Computed values

Formula & Symmetry & System & Theory & Remark & Theoretical energy gap [eV] & measured \\
\hline
AgBC$_4$P$_4$ & P$\bar{4}$3m, No. 215 & - & DD-r²SCANH & - & 5.07 & - \\
SrPbScBiO$_6$ & R3, No. 146 & - & MVS & - & 1.99 & - \\
TaCo6Si6 & P6/mmm & (10-11) surface, 7.3 Å film & HISS & - & 0.00 & - \\
Zr$_2$TiZn$_3$ (101) surface & P4/mmm, No. 123 & 12.2 Å film & vdW-DF3-opt1 & - & 0.00 & - \\
KBiSSe & R3m, No. 160 & - & HSE12s & - & 1.88 & - \\
RbBeCl$_3$ (010) surface & Cmc2$_1$, No. 36 & 6.9 Å film & HSE12s & - & 6.55 & - \\
KLiZnTe$_2$ & C2/m, No. 12 & - & LDA & - & 1.43 & - \\
Hf$_3$RuPd$_2$ & P4/mmm, No. 123 & - & HISS & - & 0.00 & - \\
ordered In$_{0.5}$Al$_{0.5}$P$_{0.5}$As$_{0.5}$ (010) surface & Pmm2, No. 25 & 10.2 Å film & HSE06 & - & 1.42 & - \\
MgCd3STe3 & P3m1 & (11-20) surface, 4.5 Å film & mBEEF & - & 2.81 & - \\
Ca$_2$Zr$_3$O$_8$ (100) surface & C2/m, No. 12 & 5.2 Å film & LDA & doubtful & 4.08 & - \\
rubidium metavanadate (010) surface & Pbcm, No. 57 & 17.0 Å film & BLYP & - & 2.81 & bulk RbVO3 (Pbcm): band gap 3.1 eV (powder, 295 K, diffuse reflectance) \\
Hf4ZrFe5 & P4/mmm & - & HSE06 & - & 0.00 & - \\
molybdenum diphosphide (100) surface & Cmc2$_1$, No. 36 & 7.8 Å film & HSE06 & - & 0.00 & bulk MoP2 (orthorhombic Cmc21): band gap 0 eV (metallic, no gap) \\
Tl5F3Br2 & C2/m & - & r2SCAN & - & 2.57 & - \\
zircon-type EuCrO$_4$ (110) surface & - & 7.7 Å film & HISS & - & 1.60 & - \\
HfNbAg & - & thin film exposing the (100) face, about 8 Å thick, with Au for the outermost Ag & r2SCAN & - & 0.00 & - \\
HfTiNi2 & P21/m & (010) surface, 4.0 Å film & HSE06 & - & 0.00 & - \\
AgGaP$_2$Se$_6$ & P$\bar{3}$1c, No. 163 & 2D sheet, 1 layer & optPBE-vdW & - & 0.87 & bulk AgGaP2Se6 (β, trigonal): band gap 1.91 eV \\
HfTaNiSi$_2$ (010) surface & C2/m, No. 12 & 5.7 Å film & HSE06 & - & 0.00 & - \\
AsP & P2/m, No. 10 & 2D sheet, 2 layers & rMGGAC & - & 1.43 & bulk P0.5As0.5 (alloy, Cmce): band gap 0.26 eV (absorption edge from polarised infrared reflection) \\
TiAu2 & I4/mmm & (101) surface, 6.3 Å film & HSE06 & - & 0.00 & - \\
Th$_2$Pd$_2$In (100) surface & P4/mbm, No. 127 & 11.7 Å film & HSE03 & - & 0.00 & - \\
Cs$_2$GeCl$_3$Br & Fmm2, No. 42 & - & evGW0@r²SCAN & - & 2.82 & - \\
SrTcO$_3$ (100) surface & C2/m, No. 12 & 6.1 Å film & HSE06 & - & 1.90 & - \\
Gd$_3$CuO$_6$ (110) surface & P$\bar{1}$, No. 2 & 5.9 Å film & HISS & doubtful: the cells may differ in a second way, such as a distortion that only some of them made, so their differences needn't come from the stated change & 2.87 & - \\
Sc$_3$Cu (010) surface & Immm, No. 71 & 4.8 Å film & PBEsol & - & 0.00 & - \\
SrAgP & P6$_3$/mmc, No. 194 & - & EV93 & - & 0.57 & - \\
RuSbAs (010) surface & P2$_1$/c, No. 14 & 16.1 Å film & HSE06 & - & 0.48 & - \\
Pt$_2$Ni$_3$Al$_5$ (110) surface & P4/mmm, No. 123 & 4.2 Å film & r2SCAN & - & 0.00 & - \\
Pt$_4$Pd$_3$ (010) surface & Immm, No. 71 & 3.9 Å film & LDA & - & 0.00 & - \\
thallium arsenic selenide (11$\bar{2}$0) surface & R3m, No. 160 & 4.9 Å film & PBEsol & - & 1.69 & bulk Tl3AsSe3 (R3m): band gap 1.3 eV \\